Computed values

C23H25NO4 [P-1], at 1 GPa
functional: PET-MAD-S 1.6+D3(BJ) (machine-learned potential)
volume: 8.6 Å³/atom
experiment: C23H25NO4 (P-1) at ambient pressure: volume 9.66 Å³/atom (173 K, diffraction)